Q: What does HSE give for MnNi₂Ga₃ (P4/mmm, #123)?
A: The net magnetization is 0.57 Bohr magnetons per atom.

Q: What does GGA-PBEsol give for a neutral Bi vacancy (8-fold site) in HfZr2Ni4Bi4 (Fmm2) (33-atom cell, from the pure elements)?
A: The E_f is 4.60 eV.

Q: What does GGA-PBEsol give for the (1 0 0) surface plane of Mg₂Ir₃Zn₆ (C2/m, #12) (8.6 Å film)?
A: The theoretical VBM–CBM gap is 0.00 eV.

Q: What does r²SCAN give for a (110) thin film of Mg₈La (about 14 Å thick ({100} on the underlying cubic axes), with Cd for the outermost Mg)?
A: The DOS near EF (about ±0.2 eV) is 0.479 states/eV per atom.

Task: estimate the GGA-PBEsol result for Mo substituting for Hf in Hf2AlGe4 (P-4m2) (1 in 8).
Answer: ΔE_sub 1.46 eV

Task: estimate the PBEsol+DMFT result for the (1 0 0) surface plane of HfMoO₄ (Cmmm, #65) (6.7 Å film).
Answer: maximum dynamically screened moment of a d shell in the paramagnetic state 1.571 μB and largest instantaneous d-shell moment m_inst 2.107 μB

Task: estimate the r²SCAN result for the (0 0 1) surface plane of KLiCu₂Cl₄ (I222, #23) (4.0 Å film).
Answer: ionization potential (IP) 5.55 eV

Q: What does rVV10 give for Pd₂TeSeO₆ (Cm, #8)?
A: The average distance between Te and its 3 nearest neighbours is 1.940 Å.

Task: estimate the HSE result for the (101̄0) surface plane of FrKI₂ (R3̄m, #166) (12.0 Å film).
Answer: mean nearest-neighbor separation 3.544 Å, distance between the top and bottom atomic planes of the slab 10.92 Å and shortest interatomic distance d_min 3.319 Å

Q: What does DFT-LDA give for a neutral lead-on-scandium antisite in ScRuPb₂O₆ (P2₁/c, #14) (40-atom cell) (remark: not the ground state)?
A: The DOS near EF (about ±0.4 eV) is 0.514 states/eV per atom, the spin polarization near EF is -1.09 %, the total magnetic moment per cell is 3.271 μB and the maximum spin magnetic moment on a single atom is 0.688 μB.

Task: estimate the HISS+SOC result for the (110) surface of Ba2CaWO6 (Fm-3m) (11.8 Å film).
Answer: theoretical minimum direct band gap 4.584 eV
When bulk Ba2CaWO6 (I4/m) is measured, the band gap is 3.6 eV (powder, diffuse reflectance).

Q: What does TASK give for MgPbBr₄ (P2/m, #10) (remark: doubtful)?
A: The conduction-band effective mass is 1.59 m_e.

Task: estimate the HSE result for the (0 0 1) surface plane of Hf₅C₄N (I4/m, #87) (9.2 Å film).
Answer: vacuum work function 3.48 eV

Task: estimate the PET-OMat-S (machine-learned potential) result for the (112̄0) surface plane of delafossite copper aluminum oxide (R3̄m, #166) (5.7 Å film).
Answer: γ_surf 1.22 J m-2

Q: What does r²SCAN give for the (1 0 1) surface plane of Ti₄CrGe₃ (I4/mcm, #140) (8.8 Å film)?
A: The theoretical VBM–CBM gap is 0.00 eV.

Q: What does mBEEF give for a cadmium dopant on a germanium site in Ge₂N₂O (Cm, #8) (1 in 12) (remark: doubtful: it includes the strain energy of another functional's geometry)?
A: The ΔE_sub is 5.69 eV.

Q: What does DFT-LDA give for CuAgTlAlS₄ (I4̄, #82)?
A: The GH is 23.14 GPa, the modulus of elasticity (Hill average) is 63.01 GPa, the second-order elastic constant C11 is 96.15 GPa, the second-order elastic constant C12 is 67.87 GPa, the second-order elastic constant C13 is 66.06 GPa and the second-order elastic constant C33 is 91.29 GPa.

Task: estimate the GGA-PBEsol result for the (101̄1) surface plane of Mn₂Te₃ (P6₃/mcm, #193) (6.1 Å film).
Answer: net magnetization 1.33 Bohr magnetons per atom

Task: estimate the GGA-PBEsol result for a neutral Sn-on-Rh antisite in HfRhPdSn (F-43m) (32-atom cell).
Answer: DOS near EF (about ±0.4 eV) 0.496 states/eV per atom

Task: estimate the r²SCAN+SOC result for WMo₂Ge₄Si₂ (Fmm2, #42) (remark: doubtful: it includes the strain energy of another functional's geometry).
Answer: ΔHf -0.12 eV atom⁻¹

Task: estimate the GGA-PBEsol result for a cadmium dopant on a magnesium site (site 2 of 2) in Mg₄ScSe₅ (I4/mmm, #139) (1 in 20).
Answer: DOS near EF (about ±0.4 eV) 0.233 states/eV per atom

Task: estimate the BEEF-vdW result for the (111) surface of VPd3 (Pm-3m) (11.1 Å film).
Answer: theoretical VBM–CBM gap 0.00 eV

Q: What does r²SCAN give for TiPdIn (P6̄2m, #189) (remark: doubtful; without LO-TO splitting)?
A: The highest optical phonon frequency at Γ is 227 1/cm.

Task: estimate the rVV10 result for a vanadium dopant on a tantalum site in TaWS₄ (Pmmn, #59) (1 in 4).
Answer: ΔE_sub 0.58 eV